Simulation summary

Within WC, YAlN2 (P3m1) (remark: doubtful: it includes the strain energy of another functional's geometry) is found to have a heat of formation of -1.3 eV per atom.
Within PBE, Sr2TiN2Br2 (I4/mmm) (-0.8% uniaxial strain along [001]) is found to have an average volume per atom of 21 Å3/atom.
YAlB2N4 (P3m1) was studied in HSE06@PBE, where its calculated band gap equals 1.4 eV.
ZrW (Cmmm) was studied in LDA, where its average volume per atom equals 18 Å3/atom.
Within PBE, ordered Mg0.5Zn0.5O (P3m1) (+1.5% shear strain between [1-100] and [11-20]) is found to have a wavenumber of the lowest-lying optical phonon at the Brillouin zone centre (negative if imaginary) of 128.0 cm⁻¹.
Within PBEsol, CaCdPb (P-62m) is found to have a D_calc of 7.452 g/cm^3, a ⟨dNN⟩ of 3.064 angstrom, a lattice constant a of 7.676 angstrom, a lattice parameter c of 4.712 angstrom and a ⟨d⟩ from the Pb site to its 9 NNs of 3.150 angstrom.
Within GW (G0W0 from PBE), InP is found to have a calculated band gap of 0.9 eV. As measured, it has a band gap of 1.34 eV (zincblende, 300 K, direct).
LiAlBiNbO6 (Pm) was studied in PBEsol, where its ⟨d⟩ from the Al site to its 6 NNs equals 1.938 angstrom.
Within PBEsol, In3PAs2 (Pmm2) (-2% biaxial strain in the (001) plane) is found to have an average volume per atom of 27 Å3/atom.
Cs2KMnF7 (P4/mbm) was studied in PBE+U, where its lattice constant a equals 8.398 angstrom and its lattice parameter c equals 6.287 angstrom.
GaB3N2P2 (Cm) was studied in PBE+D3(BJ), where its average volume per atom equals 12 Å3/atom.
V2Hf2S7Se (P3m1) was studied in r²SCAN, where its magnetization M equals 0.2 Bohr magnetons per atom.
Within PBE0, B2 CsCl (+1% biaxial strain in the (001) plane) is found to have a calculated minimum direct energy gap of 6.972 eV. In experiments on unstrained CsCl (Pm-3m), the band gap is 8.3 eV.
Within HSE06, ScPb2SbO6 (P4/mmm) (at 4 GPa) is found to have a calculated minimum direct energy gap of 3.375 eV.
HgGeN2 (P-6m2) was studied in PBE+D3(BJ), where its calculated band gap equals 0.0 eV.
Within PBE, CuNi (P4/nmm) is found to have an average volume per atom of 11 Å3/atom.
Within PBE, Lu2O3 (R-3c) is found to have an average volume per atom of 14 Å3/atom. In the lab, Lu2O3 (I213) shows a volume of 13.94 Å³/atom (diffraction).
Within LDA, ordered Si0.5Ge0.5 (P-3m1) (-3% uniaxial strain along [0001]) (remark: without LO-TO splitting) is found to have a highest-frequency Γ mode without LO–TO splitting of 509 cm⁻¹. Measurements on Si0.5Ge0.5 (diamond-type random alloy, Fd-3m) find a highest zone-centre phonon of 490 cm⁻¹ (film, 300 K, Raman scattering).
Within MACE-MPA-0 (machine-learned potential), SrInSn (P6_3/mmc) is found to have an average volume per atom of 31 Å3/atom.
MnFePt6 (P4/mmm) was studied in AM05, where its magnetization M equals 1.1 Bohr magnetons per atom.
MoFe2Al (Fm-3m) was studied in WC (remark: not the ground state), where its average DOS within approximately ±0.2 eV of the Fermi level equals 0.908 states/eV per atom, its mean Fermi speed equals 1.803 10⁵ m/s, its electron spin polarization in an energy window around EF equals 83.97 % and its max. atomic spin moment ms equals 0.468 Bohr magnetons.
Within PET-OMAD-S (machine-learned potential), TiTaC2 (P2/m) is found to have an average volume per atom of 10 Å3/atom.
SnTe2 (P-3m1) was studied in PBE+D3(BJ), where its D_calc equals 6.823 g/cm^3, its ⟨dNN⟩ equals 3.039 angstrom, its lattice constant a equals 4.306 angstrom, its lattice parameter c equals 5.668 angstrom and its ⟨d⟩ from the Sn site to its 6 NNs equals 3.039 angstrom.
Within PBE, B2 TiOs (Pm-3m) is found to have an average volume per atom of 15 Å3/atom. Measurements on it find a volume of 14.61 Å³/atom (diffraction).
cubic PbHfO3 (Pm-3m) (at 8 GPa) was studied in SevenNet-l3i5 (machine-learned potential), where its average volume per atom equals 14 Å3/atom. In experiments on PbHfO3 (Pbam) at ambient pressure, the volume is 14.12 Å³/atom (diffraction).
CoPSe3 (R-3) (at 4 GPa) was studied in r2SCAN+rVV10, where its ΔV/V equals -8.457 %.
Within rev-vdW-DF2, SnSiTe2F2 (Pmn2_1) is found to have a hole eff. mass (directional harmonic avg.) of 0.663 m0.
HFeSe2 (Pnnm) was studied in PW91 (remark: doubtful), where its average DOS within approximately ±0.2 eV of the Fermi level equals 0.458 states/eV per atom.
Within PBEsol, CoPd (P-6m2) (+1.5% uniaxial strain along [0001], other dimensions held) (remark: without LO-TO splitting) is found to have a highest-frequency Γ mode without LO–TO splitting of 247 cm⁻¹.
FeTeS (P2_1/c) (+2% uniaxial strain along [010]) was studied in PBE, where its average volume per atom equals 18 Å3/atom.
GeSi5C6 (P3m1) was studied in PBE, where its D_calc equals 3.661 g/cm^3, its ⟨dNN⟩ equals 1.899 angstrom, its lattice constant a equals 3.123 angstrom, its lattice parameter c equals 15.31 angstrom and its ⟨d⟩ from the Ge site to its 4 NNs equals 1.955 angstrom.
Within r²SCAN, Mg2CdZnO4 (Pmm2) is found to have a calculated minimum direct energy gap of 2.836 eV.